| Crystal | Space group | Functional | Volume per atom [Å³/atom] | observed |
|---|---|---|---|---|
| LiNb<sub>2</sub>Se<sub>4</sub> | P-3m1, #164 | r2SCAN+rVV10 | 20 | - |
| Ca<sub>2</sub>LaF<sub>7</sub> | I4/mmm, #139 | r2SCAN | 13 | - |
| NiCo<sub>2</sub>S<sub>4</sub> | Fd-3m, #227 | r2SCAN | 14 | - |
| IrGe<sub>3</sub> | Im-3, #204 | r2SCAN | 20 | - |
| Bi<sub>2</sub>O<sub>2</sub>Se | I4/mmm, #139 | r2SCAN+rVV10 | 18 | volume 18.49 Å³/atom (diffraction) |
| Bi<sub>2</sub>TeSI<sub>2</sub> | Pmn2<sub>1</sub>, #31 | HSE06+D3 | 32 | - |
| BaNiC2 | Amm2 | r2SCAN | 16 | - |
| AgVO<sub>3</sub> | I-4m2, #119 | PBE | 21 | AgVO3 (C2/c): volume 14.08 Å³/atom (diffraction) |
| NiF<sub>3</sub> | P312, #149 | HSE06 | 11 | - |
| MnTe | Cm, #8 | r2SCAN | 29 | MnTe (P63/mmc): volume 25.08 Å³/atom (diffraction) |
| CrN | P2<sub>1</sub>/m, #11 | r2SCAN | 11 | CrN (Fm-3m): volume 8.92 Å³/atom (diffraction) |
| SrPd4Sn2 | I4/mcm | PBE | 21 | - |
| RaAlSiH | P3m1 | r2SCANh | 22 | - |
| NaLiGeO<sub>3</sub> | C2, #5 | PBE | 13 | - |
| Cu<sub>4</sub>FeGe<sub>2</sub>S<sub>7</sub> | C2, #5 | r2SCAN | 18 | - |
| Li3TeI | R3m | PBE | 28 | - |
| NaCuSe | P6<sub>3</sub>/mmc, #194 | r2SCAN | 20 | NaCuSe (P4/nmm): volume 19.11 Å³/atom (diffraction) |
| TlNdTe<sub>2</sub> | R-3m, #166 | PBE | 37 | - |
| CeYCSe | R3m, #160 | PBE | 21 | - |
| MgFe<sub>5</sub>O<sub>8</sub> | F-43m, #216 | r2SCAN+U | 11 | - |
| Cs<sub>3</sub>Sn<sub>2</sub>I<sub>2</sub>Cl<sub>5</sub> | I4/mmm, #139 | HSE06 | 40 | - |
| Nd<sub>3</sub>Pd<sub>3</sub>Bi<sub>4</sub> | R3, #146 | r2SCAN | 27 | - |
| Zr<sub>2</sub>Te<sub>3</sub>I | P6<sub>3</sub>mc, #186 | r2SCAN+rVV10 | 31 | - |
| Mn2VSbO6 | R3 | r2SCAN | 11 | - |
| Ga2O3 | Pnma | r2SCAN+U | 10 | Ga2O3 (C2/m): volume 10.44 Å³/atom (273 K, diffraction) |
| K<sub>2</sub>SrI<sub>4</sub> | I-42d, #122 | r2SCAN+rVV10 | 39 | - |
| WOs<sub>4</sub> | Cmcm, #63 | r2SCAN | 14 | - |
| Ag<sub>5</sub>Fe<sub>3</sub>Al<sub>2</sub>S<sub>10</sub> | Pm, #6 | r2SCAN | 21 | - |
| LiOsO<sub>4</sub> | C2/m, #12 | r2SCAN | 11 | - |
| La<sub>2</sub>CoSnO<sub>6</sub> | P2<sub>1</sub>/c, #14 | PBE | 13 | - |
| ReCoP | Pnma, #62 | r2SCAN+rVV10 | 12 | - |
| Li<sub>5</sub>MnN<sub>4</sub> | P-42m, #111 | r2SCAN | 11 | - |